First-principles data

orthorhombic ZnGeN₂ by PBE0@PBE → calculated bandgap energy 3.6 eV [expt.: band gap = 3.4 eV (vapor-liquid-solid grown, photoluminescence)]
HfSnO4 (Cmmm) by PBEsol → lattice parameter a 6.778 angstrom, lattice parameter b 6.830 angstrom, lattice parameter c 3.197 angstrom, theoretical density 8.105 g/cm3, average nearest-neighbor distance 2.074 angstrom
Pb₂Hg₂S₃Se (P3m1) by PBEsol (remark: doubtful: the gap is so narrow that the bands may be inverted) → effective mass of electrons 0.11 m_e
ordered Ge₀.₅Si₀.₅O₂ (P4̄2₁m), ε_biax = +2.4% in the (100) plane by PET-OMat-S (machine-learned potential) → strain-induced change in total energy 14.67 meV/atom, average in-plane stress (σ_xx + σ_yy)/2 (tensile > 0) 10.88 GPa
ordered PtIn₁.₅Ga₀.₅ (P4̄m2), -2% [100] uniaxial strain by MACE-MPA-0 (machine-learned potential) → strain-induced change in total energy 1.724 meV/atom, uniaxial tensile stress (negative in compression) -1.199 GPa
BaV₆O₁₆ (Amm2) by PBE+U → magnetization M 0.0 μB/atom
GaBN₂ (P3m1) by r2SCAN → effective mass of electrons 0.49 m_e
TaWSe4, sheet, +4.8% uniaxial strain along a shortest lattice vector, other dimensions held by r2SCAN → vacuum work function 5.5 eV
Sc₄GeTe₇ (P3̄m1) by r2SCAN+rVV10 → cell volume per atom 30 Å3/atom
Nb3V3SnGe (Pmm2), -0.8% uniaxial strain along [010] by PET-OMat-S (machine-learned potential) → cell volume per atom 16 Å3/atom
tetragonal BiOBr (P4/nmm), ε_biax = +1.6% in the (001) plane by PBE+D3(BJ) → calculated direct band gap 2.186 eV [expt.: unstrained BiOBr (P4/nmm): smallest direct gap = 3.0 eV (293 K, optical absorption)]
B2 TiRu (Pm-3m), -0.8% biaxial strain in the (001) plane by PET-OMAD-S (machine-learned potential) → strain-induced change in total energy 2.520 meV/atom, average in-plane stress (σ_xx + σ_yy)/2 (tensile > 0) -3.613 GPa
EuTl₃Si₇ (R3̄c) by PBE+U → largest local spin magnetic moment μ_spin 6.780 Bohr magnetons
Zr2VRu3Si3 (Amm2), -1.2% biaxial strain in the (001) plane by MACE-MPA-0 (machine-learned potential) → cell volume per atom 15 Å3/atom
MnFeNi₆ (P4/mmm), ε_biax = +1% in the (100) plane by PBE → magnetization M 1.3 μB/atom
In2O (Pn-3m) by MACE-MPA-0 (machine-learned potential) → formation energy from the elements -0.5 eV/atom
CaY2CrO6 (R-3), at 8 GPa by PBEsol → average DOS within approximately ±0.2 eV of the Fermi level 0.530 states/eV per atom, spin polarization near E_F 100 %, largest local spin magnetic moment μ_spin 1.826 Bohr magnetons
TaRuSi (Ima2), +2% biaxial strain in the (001) plane, other dimensions held by LAK → average DOS within approximately ±0.4 eV of the Fermi level 0.647 states/eV per atom
BiTeI (P2₁/c) by PBE+D4 (remark: doubtful: it includes the strain energy of another functional's geometry) → formation energy from the elements -0.5 eV/atom [expt.: BiTeI (P3m1): formation enthalpy = -82.58 kJ/mol (298 K, EMF data of Aliev and Babanly 2008)]
ZrNbF₆ (Fm3̄m), ε_biax = +3% in the (001) plane by PBEsol → cell volume per atom 18 Å3/atom
Sb (P6₃/mmc) by PBEsol → wavenumber of the lowest-lying optical phonon at the Brillouin zone centre (negative if imaginary) 47.16 cm-1
Cu₂Zn₃O₅ (Imm2) by SevenNet-l3i5 (machine-learned potential) → wavenumber of the lowest-lying optical phonon at the Brillouin zone centre (negative if imaginary) 48.60 cm-1
ZrNb₃N₄ (R3̄m) by PET-MAD-S 1.6 (machine-learned potential) → formation energy from the elements -1.3 eV/atom
SnZnS₂ (R3̄m), +2% [0001] uniaxial strain by LDA → cell volume per atom 24 Å3/atom